According to DFT-r2SCAN, RhGe [Pnma] has a bulk modulus B of 169 GPa. At the DFT-r2SCAN level, SrB2S4 [P21/c] shows a bulk modulus B of 51 GPa. At the DFT-r2SCAN level, Sc4ZnS2 [Cmcm] shows a bulk modulus B of 88 GPa. At the DFT-r2SCAN level, Mn2InSn [I4mm] shows a bulk modulus B of 64 GPa. According to DFT-r2SCAN, eta-carbide-type Ti4Cu2O has a bulk modulus B of 166 GPa. At the DFT-r2SCAN level, SrMgF4 [Cmc21] shows a bulk modulus B of 74 GPa. According to r²SCAN+rVV10, AgInTeSe [I212121] has a bulk modulus B of 48 GPa. At the DFT-r2SCAN level, Ca2BN2Cl [Pnma] shows a bulk modulus B of 67 GPa. According to DFT-r2SCAN, Li5ScCl8 [Cmmm] has a bulk modulus B of 25 GPa. At the DFT-r2SCAN level, Gd2S3-type Y2O3 shows a bulk modulus B of 156 GPa. Experimentally, Y2O3 (Ia-3) has a bulk modulus of 146 GPa (powder, equation of state). At the DFT-r2SCAN level, Li2HgGeSe2S2 [C2] shows a bulk modulus B of 40 GPa. According to r²SCAN+U, Fe23O25 [P-1] has a bulk modulus B of 170 GPa. In the lab, Fe0.92O (alloy, NaCl structure (B1), Fm-3m) shows a bulk modulus of 147 GPa (298 K, isothermal, hydrostatic in neon, pressure derivative fixed at 4, x-ray diffraction compression). According to DFT-r2SCAN, CsMgH3 [R-3m] has a bulk modulus B of 25 GPa. According to r²SCAN+U, SrV10O15 [Cmce] has a bulk modulus B of 172 GPa. At the DFT-r2SCAN level, Ac2PuO6 [P-3m1] shows a bulk modulus B of 139 GPa. At the DFT-r2SCAN level, Ca2BiO2(AsO4) [Cmc21] shows a bulk modulus B of 71 GPa. According to DFT-r2SCAN, Ruddlesden–Popper Sr3V2O7 [I4/mmm] has a bulk modulus B of 159 GPa. According to r²SCAN+rVV10, SiTe [R-3m] has a bulk modulus B of 33 GPa. According to DFT-r2SCAN, SrCaTi2O6 [Cmcm] has a bulk modulus B of 189 GPa. According to DFT-r2SCAN, Y2NpS3 [I4/mmm] has a bulk modulus B of 95 GPa. At the DFT-r2SCAN level, PaPt2Al [P63/mmc] shows a bulk modulus B of 180 GPa. According to DFT-r2SCAN, Ta6Mo5Fe [Immm] has a bulk modulus B of 227 GPa. According to DFT-r2SCAN, zircon-type ScPO4 [I41/amd] has a bulk modulus B of 171 GPa. At the DFT-r2SCAN level, La2Au17 [R-3m] shows a bulk modulus B of 129 GPa. According to DFT-r2SCAN, Ba3Ga2O5F2 [I4/mmm] has a bulk modulus B of 104 GPa. According to DFT-r2SCAN, Na2O2 [Immm] has a bulk modulus B of 52 GPa. At the DFT-r2SCAN level, rock salt ScSe shows a bulk modulus B of 89 GPa. According to DFT-r2SCAN, KRuO4 [I41/a] has a bulk modulus B of 26 GPa. According to r²SCAN+rVV10, Sn2Te3 [R-3m] has a bulk modulus B of 34 GPa. At the DFT-r2SCAN level, Li2MgH4 [Cmmm] shows a bulk modulus B of 29 GPa. At the r²SCAN+rVV10 level, CdI2-type SiS2 shows a bulk modulus B of 46 GPa. According to DFT-r2SCAN, AgBO2 [Cc] has a bulk modulus B of 25 GPa.